Calculated properties

Hf2IrRhCo2Ga2 (P-4m2, No. 115) by r2SCAN meta-GGA => atomic volume 14.7 Å3/atom
BaP2HfO6 (R-3, No. 148) by MACE-MPA-0+D3(BJ) (machine-learned potential) (remark: doubtful: it relaxed to a cell whose proportions differ from the given one's by over 8%) => atomic volume 14.9 Å3/atom
GeSb6S10 (R-3m, No. 166), -3% equibiaxial strain in (0001) by rev-vdW-DF2 => atomic volume 23.0 Å3/atom
Ti2Co2SiGe (Pmc21, No. 26), ordering with Pmc21 symmetry, 25% of pairs unlike by r2SCAN meta-GGA => atomic volume 13.2 Å3/atom
Zn2InSb2 (I4/mmm, No. 139), -2.4% equibiaxial strain in (110) by HSE06 hybrid DFT => atomic volume 24.9 Å3/atom
krypton (Fm-3m, No. 225) by r2SCAN+D4 => atomic volume 45.8 Å3/atom
ruthenium carbide (Immm, No. 71) by DFT (PBEsol) => atomic volume 10.3 Å3/atom
ScSb3Se4Te2 (Cm, No. 8), ε_[010] = -3%, uniaxial by r2SCAN+D3(BJ) => atomic volume 28.6 Å3/atom
pyrochlore yttrium ruthenate, -2% equibiaxial strain in (001) by DFT (PBEsol) (remark: doubtful) => atomic volume 11.4 Å3/atom
GaAl3B2N6 (P3m1, No. 156), pressurized to 10 GPa by r2SCAN meta-GGA => atomic volume 8.8 Å3/atom
antimony (Im-3m, No. 229), pressurized to 1 GPa by vdW-DF => atomic volume 29.5 Å3/atom [measured: Sb (R-3m) at ambient pressure: volume 29.96 Å³/atom (4 K, diffraction)]
Pb3CdS2Se2 (R3m, No. 160), -1.5% equibiaxial strain in (11-20) by PET-OMAD-S (machine-learned potential) => atomic volume 25.1 Å3/atom
LaNi3PtAl6 (Amm2, No. 38) by r2SCAN+rVV10 => atomic volume 15.4 Å3/atom
Mg3Y4Sn (R-3m, No. 166), ε_[11-20] = -0.8%, uniaxial by r2SCAN meta-GGA => atomic volume 26.8 Å3/atom
CaIn2I4 (C2/m, No. 12) by DFT-LDA => atomic volume 36.2 Å3/atom
Mn5Fe (Cm), -0.8% biaxial strain in the (100) plane by HSE06 hybrid DFT => atomic volume 10.1 Å3/atom
LaIrAs (I41md, No. 109), ε_[100] = -1.5%, uniaxial by r2SCAN meta-GGA => atomic volume 22.1 Å3/atom
AgMnTiTe4 (Imma) by r2SCAN meta-GGA => atomic volume 28.3 Å3/atom
La4In2O (I4/mmm, No. 139) by MACE-MPA-0 (machine-learned potential) => atomic volume 29.5 Å3/atom
Cs2KGaF6 (Fm-3m, No. 225) by r2SCAN meta-GGA => atomic volume 18.1 Å3/atom
HfSi5N8 (I-4), +1% biaxial strain in the (001) plane by PET-OMat-S (machine-learned potential) => atomic volume 10.7 Å3/atom
LaCoZn3 (Pm-3m, No. 221), pressurized to 15 GPa by mBEEF (remark: doubtful) => atomic volume 16.8 Å3/atom
CoAl4Ni2Cu (P4mm, No. 99) by HSE06 hybrid DFT => atomic volume 12.1 Å3/atom
Cu2SO3 (P21/c, No. 14), -1.6% equibiaxial strain in (010) by r2SCAN meta-GGA => atomic volume 11.2 Å3/atom
Ni7PtSn8 (P-3m1, No. 164) by r2SCAN meta-GGA => atomic volume 17.5 Å3/atom
W2CoIr (Pmma, No. 51) by PET-MAD-S 1.6 (machine-learned potential) => atomic volume 14.0 Å3/atom
Ga2GeN (P63/mmc, No. 194), pressurized to 9 GPa by DFT (PBEsol) => atomic volume 12.9 Å3/atom
ε-niobium nitride (P63/mmc, No. 194), pressurized to 1.5 GPa by PET-OMat-S (machine-learned potential) => atomic volume 11.1 Å3/atom [measured: NbN (Fm-3m) at ambient pressure: volume 10.57 Å³/atom (diffraction)]
TaNb2C (Cmmm) by PET-OMat-S (machine-learned potential) => atomic volume 15.5 Å3/atom
Ti2ZrRuN4 (P-6m2, No. 187), pressurized to 6 GPa by PET-MAD-S 1.6 (machine-learned potential) => atomic volume 10.2 Å3/atom
VSnPt2S8 (P3m1) by r2SCAN+D3(BJ) => atomic volume 19.4 Å3/atom
C24H16S2 (P21/c), at 0.5 GPa by PET-MAD-S 1.6+D3(BJ) (machine-learned potential) => atomic volume 9.3 Å3/atom [measured: C24H16S2 (P21/c) at ambient pressure: volume 10.14 Å³/atom (293 K, diffraction)]